DFT results

LuZnAsO (space group R-3m, #166) by BLYP => volume 17.9 Å³/atom
LaMo2Si2C (space group P4/mmm), +2.4% uniaxial strain along [110] by r2SCAN meta-GGA => volume 16.6 Å³/atom
ZrAgPdAl (space group F-43m, #216) by r²SCAN+SOC => volume 17.2 Å³/atom
ZnHg4SSe4 (space group Imm2, #44) by r2SCAN meta-GGA => volume 27.3 Å³/atom
SbF3 (space group Ama2, #40) by PET-OMAD-S+D3(BJ) (machine-learned potential) => volume 15.1 Å³/atom; vs lab value: volume 16.76 Å³/atom (diffraction)
Ti5VC3 (space group P31m, #157) by GGA-PBEsol => volume 12.4 Å³/atom
PtHgS2 (space group P3m1, #156) by SCAN+rVV10 => volume 23.0 Å³/atom
LiZn2GaS4 (space group I-42m, #121) by GGA-PBEsol => volume 19.3 Å³/atom
altaite (PbTe) by r2SCAN meta-GGA => volume 34.9 Å³/atom; vs lab value: volume 33.90 Å³/atom (diffraction)
Ta3In (space group P4/mmm, #123) by r2SCAN meta-GGA => volume 18.7 Å³/atom
NiAg2 (space group I4/mmm, #139) by r2SCAN meta-GGA => volume 14.9 Å³/atom
RbSnInBr4Cl2 (space group C2, #5), (001) plane strained biaxially by -0.8% by DFT-LDA => volume 34.0 Å³/atom